Simulation summary

Crystal  Symmetry  Case  Theory  Remark  Magnetic moment [μ_B/atom]  experiment
K$_{2}$Na$_{3}$NiO$_{4}$  Pmn2$_{1}$  -  PBE+U  -  0.0  -
iron dichloride  Fm-3m  -  rev-vdW-DF2  not the ground state  1.3  FeCl2 (R-3m): saturation moment per atom 1.467 μB (single crystal, in a saturating field, 4.2 K, saturation magnetisation above the metamagnetic transition)
La$_{2}$CoSnO$_{6}$  P4/mmm  under an applied pressure of 9 GPa  DFT-PBEsol  doubtful  0.1  -
MnCoSn$_{4}$  I422  +0.75% equibiaxial strain in (110)  DFT-PBE  doubtful  0.0  -
VSi$_{3}$  Pm-3n  in the VGe$_{3}$ lattice  PW91  -  0.4  -
MnCoNi6  P4/mmm  +1.6% biaxial strain in the (001) plane  DFT (LDA)  -  1.1  -
Cu$_{2}$SiO$_{4}$  I4$_{1}$/amd  (001) plane strained biaxially by +2.4%, remaining dimensions unchanged  DFT (LDA)  -  0.0  -
CdCl2-type cobaltous chloride  R-3m  +1.6% strain applied along the [11-20] axis  r2SCAN+rVV10  -  1.0  -
Fe$_{2}$CoGa  Fm-3m  -  DFT-PBEsol  -  1.4  saturation moment per atom 1.27 μB (L2_1)
Fe$_{2}$Co$_{2}$BC  Pm  -  DFT-PBEsol  -  0.7  -
VFe$_{2}$Be  Fm-3m  in the VFe$_{2}$Al lattice  DFT (LDA)  -  0.2  -
Mg$_{3}$FeB$_{8}$  Cmmm  +1% equibiaxial strain in (001)  DFT-r2SCAN  -  0.2  -
Ni$_{3}$SO$_{6}$  R3  in the Ni$_{3}$SeO$_{6}$ lattice  DFT-r2SCAN  -  0.6  -
Nb$_{2}$WVO$_{8}$  Cmm2  -1.5% equibiaxial strain in (001)  DFT-PBEsol  -  0.2  -
Cs$_{2}$Tl$_{2}$MnO$_{4}$  P2$_{1}$/m  -  PBE+U  -  0.3  -
MnTe2  Pa-3  -  LAK  -  1.7  -
Rb$_{2}$Co$_{3}$CrF$_{12}$  C2/m  -  PBE+U  -  0.1  -
Mn2AsBr  P3m1  at 4 GPa  revPBE  -  0.0  -
CuAu-type NiPt  -  -  DFT-PBEsol  -  0.5  NiPt (disordered, Fm-3m): saturation moment per atom 0.25 μB (disordered, vibrating sample magnetometer)
GaNiO$_{3}$  R-3  -  revTPSS  not the ground state; doubtful: the run may have ended in a false, metastable or unconverged electronic or spin state  0.0  -
Sb$_{2}$RuCoO$_{6}$  P4mm  under an applied pressure of 2 GPa  LDA+U  -  0.3  -
K$_{2}$Mn$_{2}$Nb$_{4}$O$_{13}$  C2/m  -  PBE+U  -  0.0  -
CoFePBr  -  2D sheet, in the MnFePBr lattice  DFT-PBE  -  0.9  -
RhCo$_{2}$  P-6m2  +1% strain applied along the [0001] axis  DFT-PBE  -  1.4  -